{"compound": "Y3AlO6", "space_group": "R3", "system": "under 12 GPa", "method": "AM05", "effective mass of electrons [m₀]": 0.69}
{"compound": "Ti3MoAl2", "space_group": "P4/mmm", "method": "PET-OMat-S (machine-learned potential)", "incompressibility [GPa]": 122}
{"compound": "Co2Ni3Al3", "space_group": "Amm2", "method": "DFT-PBEsol", "net magnetization [Bohr magnetons per atom]": 0.13}
{"compound": "CaTiO3", "space_group": "P4mm", "method": "PET-OMat-S (machine-learned potential)", "remark": "doubtful: it relaxed to a cell whose proportions differ from the given one's by over 8%", "mean atomic volume [Å³ per atom]": 12.9, "experimental value": "CaTiO3 (Pnma): volume = 11.18 Å³/atom (298 K, diffraction)"}
{"compound": "Fe2In3", "space_group": "P-3m1", "method": "PBEsol+DMFT", "maximum dynamically screened moment of a d shell in the paramagnetic state [Bohr magnetons]": 1.740, "max. instantaneous d moment [Bohr magnetons]": 2.264, "quasiparticle mass enhancement factor m*/mb": 4.440}
{"compound": "L10 VPt", "method": "DFT-r2SCAN", "mean atomic volume [Å³ per atom]": 14.0, "experimental value": "volume = 14.08 Å³/atom (diffraction)"}
{"compound": "NbS", "space_group": "P-6m2", "method": "SCAN", "mean atomic volume [Å³ per atom]": 15.8, "experimental value": "volume = 15.55 Å³/atom (diffraction)"}
{"compound": "B4N2PAs", "space_group": "Pmm2", "method": "rev-vdW-DF2", "remark": "without LO-TO splitting", "highest-frequency Γ mode without LO–TO splitting [cm^-1]": 1264}
{"compound": "Sc5AgS8", "space_group": "F-43m", "method": "DFT-HSE06", "length of lattice vector a [Å]": 10.74, "mass density [g cm⁻³]": 3.160, "mean nearest-neighbour (NN) spacing [Å]": 2.501, "shortest Sc–neighbor distance in the first coordination shell [Å]": 2.472, "longest Sc bond length in the first coordination shell [Å]": 2.661}
{"compound": "TiMoPbC", "space_group": "P6_3mc", "method": "DFT (LDA)", "density of states N(E) averaged over approximately EF ± 0.2 eV [states/eV per atom]": 0.409}
{"compound": "Ga6P2AsSb3", "space_group": "P3m1", "system": "+2% equibiaxial strain in (0001)", "method": "DFT (LDA)", "mean atomic volume [Å³ per atom]": 24.9}
{"compound": "Sc2CI2", "space_group": "P-3m1", "system": "-1.5% biaxial (0001) strain at constant perpendicular cell length", "method": "HSE06+D3", "computed lowest direct bandgap [eV]": 1.880, "elastic strain energy [meV atom⁻¹]": 6.466, "half-trace of the in-plane stress tensor (compression negative) [GPa]": -3.113}